Computed values

InGaNSb [#156], on the lattice of InAlNSb | LAK (remark: doubtful: the k-mesh, or the interpolation on it, may be too coarse) | mean density of states in a window of roughly ±0.2 eV centred on E_F: 0.250 states/eV per atom
BaAg2GeSSe3 [#8], -1.5% uniaxial strain along [100] | PBEsol | mean density of states in a window of roughly ±0.2 eV centred on E_F: 0.013 states/eV per atom | strain energy per atom: 0.501 meV atom⁻¹ | tension-positive uniaxial stress: -0.391 GPa
NiSe2 [P63mc] | r²SCAN+rVV10 | mean density of states in a window of roughly ±0.2 eV centred on E_F: 0.413 states/eV per atom
V2Pt3Zn [#123] | WC | mean density of states in a window of roughly ±0.2 eV centred on E_F: 0.619 states/eV per atom
MnCoCd2 [#123] | PBEsol+SOC | mean density of states in a window of roughly ±0.2 eV centred on E_F: 0.726 states/eV per atom | highest spin moment of any atom: 3.509 Bohr magnetons | magnitude of the largest atomic orbital magnetic moment: 0.091 Bohr magnetons
W4CoAl3 [Cm] | r2SCAN | mean density of states in a window of roughly ±0.2 eV centred on E_F: 0.471 states/eV per atom | electron spin polarization in an energy window around E_F: -7.68 % | highest spin moment of any atom: 1.749 Bohr magnetons
Ti4CrN4 [#87], +1.2% biaxial strain in the (001) plane | HSE06 | mean density of states in a window of roughly ±0.2 eV centred on E_F: 0.331 states/eV per atom | electron spin polarization in an energy window around E_F: -0.98 % | highest spin moment of any atom: 2.786 Bohr magnetons
Sc2Ti2Ir3 [#166] | SG4 | mean density of states in a window of roughly ±0.2 eV centred on E_F: 0.458 states/eV per atom
NbOF2 [P4/mmm] | r2SCAN | mean density of states in a window of roughly ±0.2 eV centred on E_F: 0.476 states/eV per atom | average Fermi velocity: 4.237 10⁵ m/s | G_VRH: 55.48 GPa | VRH-averaged elastic modulus E: 147.5 GPa | C11: 310.2 GPa | C12: 24.91 GPa
A15 V3Ir [Pm-3n], +2.4% biaxial strain in the (110) plane | TASK (remark: doubtful) | mean density of states in a window of roughly ±0.2 eV centred on E_F: 0.559 states/eV per atom
MgSc4Ir2 [#166] | PBEsol | mean density of states in a window of roughly ±0.2 eV centred on E_F: 0.857 states/eV per atom | G_VRH: 25.01 GPa | VRH-averaged elastic modulus E: 69.71 GPa | C11: 135.7 GPa | C12: 95.80 GPa | C13: 93.67 GPa
MnFe3In4 [#123] | LDA (remark: doubtful: it relaxed to a cell whose proportions differ from the given one's by over 8%) | mean density of states in a window of roughly ±0.2 eV centred on E_F: 1.308 states/eV per atom | electron spin polarization in an energy window around E_F: -58.68 % | G_VRH: 39.31 GPa | VRH-averaged elastic modulus E: 104.4 GPa | C11: 130.8 GPa | C12: 85.14 GPa
Mg2HgSnSe4 [#25] | LDA | mean density of states in a window of roughly ±0.2 eV centred on E_F: 0.186 states/eV per atom
Ca4Zn2N2BiSb [#123] | HSE06 | mean density of states in a window of roughly ±0.2 eV centred on E_F: 0.066 states/eV per atom
CdLaAu2Zn2 [#164] | PBEsol (remark: doubtful: it relaxed to a cell whose proportions differ from the given one's by over 8%) | mean density of states in a window of roughly ±0.2 eV centred on E_F: 0.541 states/eV per atom | G_VRH: 25.94 GPa | VRH-averaged elastic modulus E: 71.13 GPa | C11: 154.7 GPa | C12: 82.82 GPa | C13: 68.76 GPa
PdAl2F5 [#123] | PBEsol | mean density of states in a window of roughly ±0.2 eV centred on E_F: 0.107 states/eV per atom
Hf4BP3 [#221], at 4.5 GPa | SCAN | mean density of states in a window of roughly ±0.2 eV centred on E_F: 0.327 states/eV per atom
Ir2C [#58] | HSE06 | mean density of states in a window of roughly ±0.2 eV centred on E_F: 0.373 states/eV per atom
PtMoS4 [C2/m] | GFN1-xTB (tight binding) (remark: doubtful: it relaxed to a cell whose proportions differ from the given one's by over 8%) | mean density of states in a window of roughly ±0.2 eV centred on E_F: 0.657 states/eV per atom
LaPt4ZnGa2 [#166] | PBEsol | mean density of states in a window of roughly ±0.2 eV centred on E_F: 0.375 states/eV per atom
Cr6IrRh [#200], +1% biaxial strain in the (001) plane | v2-sregTM | mean density of states in a window of roughly ±0.2 eV centred on E_F: 1.548 states/eV per atom
NbAl3 [#25] | PBEsol | mean density of states in a window of roughly ±0.2 eV centred on E_F: 0.375 states/eV per atom | average Fermi velocity: 3.885 10⁵ m/s | total energy with respect to the Pm-3m structure: 24.69 meV atom⁻¹
Ag4Sn [C2/m] | optB86b-vdW (remark: doubtful) | mean density of states in a window of roughly ±0.2 eV centred on E_F: 0.269 states/eV per atom
L12 CoPt3 | HSE06 | mean density of states in a window of roughly ±0.2 eV centred on E_F: 0.444 states/eV per atom | electron spin polarization in an energy window around E_F: 11.94 % | highest spin moment of any atom: 2.421 Bohr magnetons [expt.: ordered moment = 1.64 μB (for Co, polarized neutron diffraction)]